First-principles data

In the lab, Co2B (I4/mcm) shows an ordered moment of 0.8 μB (tetragonal CuAl2-type, for Co) and a saturation moment per atom of 0.507 μB (printed per 3d atom). GGA-PBE predicts that Co2B in I4/mcm has a maximum local magnetic moment of 1.08 Bohr magnetons, a spontaneous magnetization of 0.92 T, an absolute value of the spin polarization at E_F of 47 % and an energy of the lowest non-ferromagnetic order relative to the ferromagnetic state of 32 meV per magnetic atom.

r²SCAN+U predicts that FeCrF₆ in No. 14 has a mean atomic volume of 12.1 Å³ per atom.

GGA-PBE predicts that erbium oxyselenide (Er₂O₂Se) in No. 164 has an enthalpy of formation of -3.12 eV/atom.

HSE predicts that CsK₂AgO₂ in No. 139 has a calculated minimum vertical gap between the valence and conduction bands of 2.93 eV and a mass per unit volume of 4.02 g/cc.

r²SCAN gives TaVW in I4mm an enthalpy of formation of -0.04 eV/atom.

r²SCAN gives Cs₂CaZr₂F₁₂ in No. 166 a net spin moment of 0.00 Bohr magnetons per atom.

Measurements on Fe3S4 (Fd-3m) find a density of 4.079 g/cm³ (greigite, X-ray). r²SCAN+rVV10 gives greigite (Fe3S4) in Fd-3m a mass per unit volume of 4.11 g/cc, an energy relative to competing phases of -4 meV/atom, an atomization energy per atom of 4.42 eV/atom and a DOS(E_F) of 0.60 per eV per atom.

r²SCAN+U predicts that cobalt trifluoride (CoF₃) in No. 88 has an energy of the lowest non-ferromagnetic order relative to the ferromagnetic state of -95 meV per magnetic atom.

HSE gives zinc-blende CoO in F-43m an electronic band gap at the HSE06 level of 2.37 eV.

r²SCAN predicts that LiSr₂IO₆ in No. 12 has a mass per unit volume of 5.42 g/cc, an energy relative to competing phases of -42 meV/atom and an atomization energy per atom of 4.37 eV/atom.

HSE gives Ba₄Bi₂O in No. 139 a calculated minimum vertical gap between the valence and conduction bands of 1.05 eV.

r²SCAN+rVV10 gives Pd₃SeS₃Cl₂ in No. 8 a mass per unit volume of 5.08 g/cc, an energy relative to competing phases of 24 meV/atom and an atomization energy per atom of 3.55 eV/atom.